First-principles data

compound	symmetry	system	method	remark	result	lab value
Ag₉InSn₂	P6̄m2	(0001)-plane biaxial strain: +3%	r²SCAN	-	lattice parameter a 3.163 Å; unit-cell edge length c 27.61 Å; ρ 9.183 g/cc; mean nearest-neighbour distance 2.900 Å; shortest Sn nearest-neighbour distance 3.033 Å; largest Sn–ligand distance in the first coordination shell 3.163 Å	-
CuAl2-type FeGe₂	-	-	GGA-PBEsol	-	lattice parameter a 5.808 Å; unit-cell edge length c 4.881 Å; ρ 8.114 g/cc; mean nearest-neighbour distance 2.486 Å	a = 5.906, c = 4.95 Å (CuAl2 type), density 7.7 g/cm³ (tetragonal)
orthorhombic KNbO₃	-	at a pressure of 5 GPa	HSE	-	lattice parameter a 3.929 Å; cell parameter along the b axis 5.625 Å; unit-cell edge length c 5.643 Å; ρ 4.793 g/cc; mean nearest-neighbour distance 2.060 Å; shortest Nb nearest-neighbour distance 1.869 Å	KNbO3 (distorted perovskite, Amm2) at ambient pressure: density 4.62 g/cm³; KNbO3 (perovskite, Amm2): a = 4.007 Å (on the paper's own axes)
LaClAt₂	R3m	(0001)-plane biaxial strain: +3%	HSE06+D3	-	lattice parameter a 5.010 Å; unit-cell edge length c 22.77 Å; ρ 5.983 g/cc; mean nearest-neighbour distance 3.236 Å; shortest Cl nearest-neighbour distance 2.892 Å; largest Cl–ligand distance in the first coordination shell 2.892 Å	-
hexagonal SrNiO₃	P6₃/mmc	at a pressure of 6 GPa	HSE	-	lattice parameter a 5.289 Å; unit-cell edge length c 4.675 Å; ρ 5.698 g/cc; mean nearest-neighbour distance 2.001 Å; shortest Ni nearest-neighbour distance 1.840 Å; largest Ni–ligand distance in the first coordination shell 1.840 Å	SrNiO3 (P63/mmc) at ambient pressure: a = 5.354, c = 4.856 Å (powder X-ray diffraction)
Co3PdNi4	C2/m	at 10 GPa	GGA-PBEsol	-	lattice parameter a 7.834 Å; cell parameter along the b axis 3.454 Å; unit-cell edge length c 6.932 Å; ρ 10.21 g/cc; mean nearest-neighbour distance 2.402 Å; shortest Co nearest-neighbour distance 2.380 Å	-
SnB₂VO₆	R3̄	[0001] axis strained uniaxially by -2.4%	HSE	-	lattice parameter a 4.891 Å; unit-cell edge length c 15.62 Å; ρ 4.420 g/cc; mean nearest-neighbour distance 1.542 Å; shortest V nearest-neighbour distance 1.921 Å; largest V–ligand distance in the first coordination shell 1.921 Å	-
RuFe₃Al₄	P4/mmm	-	GGA-PBEsol	-	lattice parameter a 2.891 Å; unit-cell edge length c 11.47 Å; ρ 6.523 g/cc; mean nearest-neighbour distance 2.486 Å	-
Sn3Ge2Si	P3m1	-	r²SCAN	-	lattice parameter a 4.298 Å; unit-cell edge length c 21.29 Å; ρ 5.164 g/cc; mean nearest-neighbour distance 2.595 Å; shortest Ge nearest-neighbour distance 2.402 Å; largest Ge–ligand distance in the first coordination shell 2.667 Å	-
Fe₂PdMn₆	C2/m	(001)-plane biaxial strain: -0.8%	GGA-PBEsol	not the ground state; doubtful	lattice parameter a 7.850 Å; cell parameter along the b axis 3.463 Å; unit-cell edge length c 7.598 Å; ρ 9.291 g/cc; mean nearest-neighbour distance 2.406 Å; shortest Mn nearest-neighbour distance 2.377 Å	-
WGeO4	Pnna	-	r²SCAN	-	lattice parameter a 5.546 Å; cell parameter along the b axis 11.42 Å; unit-cell edge length c 4.986 Å; ρ 6.743 g/cc; mean nearest-neighbour distance 1.866 Å; shortest W nearest-neighbour distance 1.809 Å	-
BeZnSeTe	Pmm2	-	r²SCAN	-	lattice parameter a 3.977 Å; cell parameter along the b axis 4.005 Å; unit-cell edge length c 5.685 Å; ρ 5.151 g/cc; mean nearest-neighbour distance 2.385 Å; shortest Te nearest-neighbour distance 2.441 Å	-
SnSi₄O₉	C2	-	HSE	-	lattice parameter a 7.081 Å; cell parameter along the b axis 11.11 Å; unit-cell edge length c 4.351 Å; ρ 3.987 g/cc; mean nearest-neighbour distance 1.674 Å; cell angle beta (conventional cell) 114.1 deg	-
ZrSn₃S₈	Cm	-	r²SCAN+D3(BJ)	-	lattice parameter a 24.55 Å; cell parameter along the b axis 3.656 Å; unit-cell edge length c 6.371 Å; ρ 4.223 g/cc; mean nearest-neighbour distance 2.561 Å; cell angle beta (conventional cell) 104.5 deg	-
ReF6	R-3	at 2 GPa	r²SCAN+D3(BJ)	-	lattice parameter a 4.835 Å; unit-cell edge length c 13.03 Å; ρ 5.672 g/cc; mean nearest-neighbour distance 1.835 Å; shortest Re nearest-neighbour distance 1.835 Å; largest Re–ligand distance in the first coordination shell 1.835 Å	ReF6 (cubic, Im-3m) at ambient pressure: density 4.06 g/cm³ (solid, not liquid)
Ga₆PAs₅	C2	[100] axis strained uniaxially by +1%	HSE	-	lattice parameter a 12.75 Å; cell parameter along the b axis 5.624 Å; unit-cell edge length c 7.991 Å; ρ 5.045 g/cc; mean nearest-neighbour distance 2.427 Å; shortest As nearest-neighbour distance 2.450 Å	-
WCrNi6	Pmm2	-	GGA-PBEsol	-	lattice parameter a 4.107 Å; cell parameter along the b axis 4.947 Å; unit-cell edge length c 4.349 Å; ρ 11.05 g/cc; mean nearest-neighbour distance 2.445 Å; shortest Cr nearest-neighbour distance 2.468 Å	-
ErTiSi	P4/nmm	-	GGA-PBEsol	-	lattice parameter a 3.983 Å; unit-cell edge length c 7.528 Å; ρ 6.765 g/cc; mean nearest-neighbour distance 2.751 Å; shortest Si nearest-neighbour distance 2.662 Å; largest Si–ligand distance in the first coordination shell 3.195 Å	a = 4.003 Å (powder X-ray diffraction)
La₆CuAuAl₆Si₄	P6̄2m	(0001)-plane biaxial strain: +1.5%	r²SCAN	-	lattice parameter a 7.369 Å; unit-cell edge length c 8.733 Å; ρ 5.532 g/cc; mean nearest-neighbour distance 2.867 Å; shortest Al nearest-neighbour distance 2.704 Å; largest Al–ligand distance in the first coordination shell 2.939 Å	-
MoFeIr₂	P4/mmm	[001] axis strained uniaxially by +1.2%	r²SCAN	-	lattice parameter a 3.768 Å; unit-cell edge length c 3.819 Å; ρ 16.42 g/cc; mean nearest-neighbour distance 2.664 Å; shortest Mo nearest-neighbour distance 2.664 Å; largest Mo–ligand distance in the first coordination shell 2.682 Å	-
In₂Ga₃Al₃As₈	P3m1	-	HSE	-	lattice parameter a 4.076 Å; unit-cell edge length c 26.88 Å; ρ 4.806 g/cc; mean nearest-neighbour distance 2.480 Å; shortest Al nearest-neighbour distance 2.469 Å; largest Al–ligand distance in the first coordination shell 2.483 Å	-
GaAlSTeSe	P1	(100)-plane biaxial strain: -0.5%	r²SCAN	-	lattice parameter a 6.902 Å; cell parameter along the b axis 7.985 Å; unit-cell edge length c 10.45 Å; ρ 4.188 g/cc; mean nearest-neighbour distance 2.336 Å; shortest Ga nearest-neighbour distance 2.208 Å	-
Cr₃Ge	Fm3̄m	(111)-plane biaxial strain: -1%	GGA-PBEsol	-	lattice parameter a 5.731 Å; ρ 8.068 g/cc; mean nearest-neighbour distance 2.471 Å; shortest Ge nearest-neighbour distance 2.474 Å; largest Ge–ligand distance in the first coordination shell 2.503 Å; relative change in the (111) interplanar spacing 0.717 %	unstrained Cr3Ge (cubic, Pm-3n): density 7.28 g/cm³
In₆P₃AsSb₂	P3m1	[0001] axis strained uniaxially by +2%	r²SCAN	-	lattice parameter a 4.331 Å; unit-cell edge length c 21.84 Å; ρ 5.151 g/cc; mean nearest-neighbour distance 2.629 Å; shortest P nearest-neighbour distance 2.572 Å; largest P–ligand distance in the first coordination shell 2.629 Å	-
Cu₂ZnGeS₄	Pmn2₁	at a pressure of 12 GPa	HSE	-	lattice parameter a 7.123 Å; cell parameter along the b axis 6.241 Å; unit-cell edge length c 5.980 Å; ρ 4.914 g/cc; mean nearest-neighbour distance 2.184 Å; average Zn-site bond length (4 nearest neighbors) 2.260 Å	Cu2ZnGeS4 (orthorhombic wurtz-stannite, Pmn21) at ambient pressure: density 4.35 g/cm³ (calculated from X-ray cell); Cu2ZnGeS4 (Pmn21): a = 7.509, b = 6.479, c = 6.192 Å (powder, on the paper's own axes)
Ta₅C₃P₂	R3̄m	[0001] axis strained uniaxially by -1.5%	r²SCAN	-	lattice parameter a 3.250 Å; unit-cell edge length c 42.11 Å; ρ 12.97 g/cc; mean nearest-neighbour distance 2.285 Å; shortest P nearest-neighbour distance 2.527 Å; largest P–ligand distance in the first coordination shell 2.542 Å	-
CaMgPd₂Si₂	P3̄m1	[112̄0] axis strained uniaxially by +0.5%	r²SCAN	-	lattice parameter a 4.234 Å; unit-cell edge length c 7.031 Å; ρ 5.054 g/cc; mean nearest-neighbour distance 2.624 Å; shortest Mg nearest-neighbour distance 2.738 Å; largest Mg–ligand distance in the first coordination shell 2.855 Å	-
Ba₃SnHf₂O₉	P4/mmm	at a pressure of 1.5 GPa	r²SCAN	-	lattice parameter a 4.148 Å; unit-cell edge length c 12.39 Å; ρ 8.035 g/cc; mean nearest-neighbour distance 2.238 Å; average Ba-site bond length (12 nearest neighbors) 2.929 Å	-
SrMg₆Zn₄	P6̄m2	-	r²SCAN	-	lattice parameter a 7.736 Å; unit-cell edge length c 4.487 Å; ρ 3.534 g/cc; mean nearest-neighbour distance 2.806 Å	-
Fe₅Co₂Ni	Cmm2	[100] axis strained uniaxially by -2%	GGA-PBEsol	-	lattice parameter a 2.754 Å; cell parameter along the b axis 3.961 Å; unit-cell edge length c 15.88 Å; ρ 8.736 g/cc; mean nearest-neighbour distance 2.408 Å; shortest Fe nearest-neighbour distance 2.403 Å	-
WFeB₂	Pnma	[001] axis strained uniaxially by +1%	r²SCAN	-	lattice parameter a 5.209 Å; cell parameter along the b axis 3.175 Å; unit-cell edge length c 8.877 Å; ρ 11.82 g/cc; mean nearest-neighbour distance 1.975 Å; shortest Fe nearest-neighbour distance 2.016 Å	-
TaRuNi4	F-43m	-	r²SCAN	-	lattice parameter a 6.596 Å; ρ 11.96 g/cc; mean nearest-neighbour distance 2.456 Å	-